Calculated properties

compound & symmetry & case & method & enthalpy of formation [eV per atom] & experiment \\
\hline
KOH & P2_1/c & - & vdW-DF-cx & -1.39 & KOH (monoclinic, P21/m): formation enthalpy -424.7 kJ/mol (298.15 K) \\
TlAsSe2 & P2_1/c & - & r²SCANh & -0.30 & - \\
sulvanite (VCu3S4) & - & - & DFT (LDA) & -0.64 & - \\
In2La2BaSe7 & Pbam & - & optB86b-vdW & -1.49 & - \\
tetragonal Nb5Ge3 & - & - & vdW-DF2 & -0.24 & - \\
ottemannite Sn2S3 & Pnma & - & vdW-DF3-opt2 & -0.48 & formation enthalpy -254 kJ/mol (at 298 K, by Knudsen effusion) \\
B1 YN & - & structure from r2SCAN relaxation & RPA & -1.92 & formation enthalpy -301 kJ/mol (298 K) \\
Au2Tm & I4/mmm & - & DFT-PBEsol & -0.91 & - \\
CoP3 & Im-3 & - & PET-OMat (a learned potential that was trained on PBE), at its own relaxed structure and not DFT's & -0.52 & formation enthalpy -65 kcal/mol (298 K) \\
strontianite (SrCO3) & Pnma & - & r²SCAN+rVV10 & -2.51 & formation enthalpy -291.4 kcal/mol (strontianite) \\
InNaSe2 & R-3m & - & r²SCAN+D4 & -1.01 & - \\
ceria (CeO2) & - & - & DFT-HSE06 & -3.47 & formation enthalpy -1083 kJ/mol (298.15 K) \\
CaI2 & P-3m1 & - & PBE+D3 & -1.65 & formation enthalpy -1.843 eV/atom (single crystal, 298 K) \\
TlCl & Pm-3m & - & DFT-PBE & -1.00 & formation enthalpy -204.1 kJ/mol (298 K) \\
K2Si2O5 & Cc & - & vdW-DF-cx & -2.60 & formation enthalpy -2508.7 kJ/mol (monoclinic, 298 K) \\
cubic perovskite ZrCaO3 & - & - & PBE+D3 & -3.19 & ZrCaO3 (Pnma): formation enthalpy -1767 kJ/mol (298 K, Kubaschewski's thermochemical tables) \\
half-Heusler FeNbSb & - & - & RPBE & -0.30 & - \\
celestine (SrSO4) & Pnma & - & BEEF-vdW & -2.23 & formation enthalpy -1453.1 kJ/mol (298 K) \\
fluorite CdF2 & Fm-3m & - & HSEsol & -2.32 & formation enthalpy -690 kJ/mol, or -2.38 eV/atom (298 K) \\
Au2Nb & P6/mmm & - & DFT-PBE & -0.15 & - \\
AlB2-type TaB2 & P6/mmm & - & vdW-DF2 & -0.43 & formation enthalpy -209.2 kJ/mol (hexagonal, 298 K) \\
CsSc(SeO3)2 & Pnma & - & DFT-HSE06 & -1.80 & - \\
B20 CoSi & P213 & - & vdW-DF2 & -0.21 & formation enthalpy -24 kcal/mol (FeSi type) \\
NaCl-type LaTe & - & - & revPBE+D3 & -1.60 & formation enthalpy -279.2 kJ/mol (298 K, Knudsen effusion mass spectrometry) \\
1T-ZrSe2 & - & - & r²SCAN0 & -1.70 & - \\
Ir2S3 & Pbcn & - & DFT-r2SCAN & -0.51 & formation enthalpy -244.5 kJ/mol, or -0.5068 eV/atom (298 K) \\
full-Heusler MnCo2Si & - & - & vdW-DF2 & -0.25 & formation enthalpy -169.6 kJ/mol (powder, 298 K, high-temperature direct synthesis calorimetry) \\
CeB4 & P4/mbm & - & revPBE+D3 & -0.66 & - \\
InYBa2Se5 & Cmc2_1 & - & DFT (LDA) & -1.68 & - \\
rocksalt CoO & Fm-3m & - & BEEF-vdW, with its ensemble's spread & -0.64 & formation enthalpy -239.3 kJ/mol, or -1.24 eV/atom (cubic, 298 K) \\
Li2In2GeSe6 & Cc & - & DFT-PBE & -0.69 & - \\
FeB-type HfSi & - & - & B3LYP & -0.65 & formation enthalpy -34 kcal/mol (298 K, listed as formation energy) \\